LiLaSb$_{2}$ in P4/nmm, #129, (100) surface plane, 8.7 Å film; SevenNet-0 (machine-learned potential); surface energy σ: 0.7 J/m2
NbH, (001) surface slab, about 8 Å thick, with Br for the outermost H; DFT-PBE; D(E) averaged from about 0.2 eV below to about 0.2 eV above E$_{F}$: 1.099 states/eV per atom
Cu in Fm-3m, #225, (111) surface plane, 8.4 Å film; rSCAN; surface energy σ: 1.5 J/m2 [experiment: Cu (fcc, Fm-3m): mean surface energy = 1.7 J/m²]
rock-salt TiC, (001) surface plane, 10.7 Å film; DFT-PBEsol; mean nearest-neighbour distance: 2.112 Å; z$_{max}$ − z$_{min}$ of the slab's atomic positions: 8.656 Å; minimum atomic pair distance r$_{min}$: 2.066 Å
Ba$_{3}$ZrTi$_{2}$O$_{9}$ in P-3m1, #164, neutral interstitial oxygen, 30-atom cell, from the pure elements; DFT-PBE (remark: doubtful: it includes the strain energy of another functional's geometry); E$_{f}$: 4.7 eV
ZrTi2N3 in P-3m1, neutral N interstitial, 24-atom cell; DFT (LDA); D(E) averaged from about 0.4 eV below to about 0.4 eV above E$_{F}$: 0.351 states/eV per atom
Hf2CSi in Pmn21, (100) surface, 4.8 Å film; DFT-PBEsol; workfunction: 3.6 eV
WB in C2/c, neutral O interstitial, 32-atom cell; vdW-DF-C09; D(E) averaged from about 0.4 eV below to about 0.4 eV above E$_{F}$: 0.302 states/eV per atom
PbCdTe2 in Pmn21; DFT-PBE; formation enthalpy: -0.3 eV/atom
ThGe$_{2}$, (001) surface slab, about 10 Å thick, with Hf for the outermost Th; DFT-PBEsol; mean nearest-neighbour distance: 2.698 Å; thickness d from the bottommost to the topmost atom: 8.065 Å; minimum distance d$_{min}$ from a substitution site to any atom in the rest of the slab: 2.753 Å
MoAlB MAB phase; vdW-DF; D(E) averaged from about 0.2 eV below to about 0.2 eV above E$_{F}$: 0.227 states/eV per atom
BeHg$_{3}$Zn$_{2}$S$_{6}$ in Cm, #8, iodine dopant on a sulfur site (site 5 of 6), 16.7% I; DFT-PBEsol; calculated energy gap between occupied and unoccupied states: 0.000 eV
MgO, (110) film, about 10 Å thick, with Ni for the outermost Mg; DFT-PBEsol; D(E) averaged from about 0.2 eV below to about 0.2 eV above E$_{F}$: 0.313 states/eV per atom; spin polarization near E$_{F}$: -95.86 %; highest spin magnetic moment among all atomic sites: 1.426 Bohr magnetons
HfTiSi$_{4}$ in Amm2, #38, gallium dopant on a silicon site (site 3 of 4), 25% Ga; SCAN; D(E) averaged from about 0.4 eV below to about 0.4 eV above E$_{F}$: 0.277 states/eV per atom
PdSn$_{4}$ in Ccce, #68, (110) surface plane, 8.6 Å film; DFT-r2SCAN (remark: doubtful); D(E) averaged from about 0.2 eV below to about 0.2 eV above E$_{F}$: 0.370 states/eV per atom
Ge$_{4}$SSe$_{2}$Te in Pm, #6, neutral tellurium on the sulfur site, 32-atom cell, from the pure elements; DFT (LDA) (remark: doubtful: it includes the strain energy of another functional's geometry); E$_{f}$: 0.6 eV
In2GaAlAs4 in R3m, neutral In-on-As antisite (next to 4 In), 32-atom cell; DFT-PBEsol (remark: doubtful); total spin magnetic moment of the cell: 0.192 Bohr magnetons; highest spin magnetic moment among all atomic sites: 0.015 Bohr magnetons
MgBC in P-6m2, (11-20) surface, 5.7 Å film; DFT-PBEsol; surface energy σ: 1.8 J/m2
Ba$_{2}$PdO$_{3}$ in Immm, #71; PET-OMat-S (machine-learned potential); cell volume per atom: 18 Å3/atom [experiment: volume = 17.39 Å³/atom (diffraction)]
B3 AlSb, (110) surface plane, 8.7 Å film; DFT-PBEsol; VBM depth below vacuum: 4.9 eV [experiment: ionisation energy = 5.22 eV ((110) face)]
TiCrC$_{2}$ in R-3m, #166, phosphorus dopant on a carbon site, 1 in 14; DFT-PBE; D(E) averaged from about 0.4 eV below to about 0.4 eV above E$_{F}$: 0.544 states/eV per atom; highest spin magnetic moment among all atomic sites: 0.008 Bohr magnetons
Sb$_{2}$SeTe$_{2}$ in R3m, #160; r2SCAN+D3(BJ); cell volume per atom: 31 Å3/atom [experiment: Sb2SeTe2 (R-3m): volume = 30.32 Å³/atom (302 K, diffraction)]
beta-cristobalite SiO$_{2}$ in I-42d, #122, (110) surface plane, 8.9 Å film; DFT-PBE; CBM depth below vacuum: 4.6 eV [experiment: SiO2 (phase not stated): electron affinity = 0.9 eV]
ScGe2SbTe5 in P3m1; DFT-PBEsol (remark: doubtful: it includes the strain energy of another functional's geometry); formation enthalpy: -0.4 eV/atom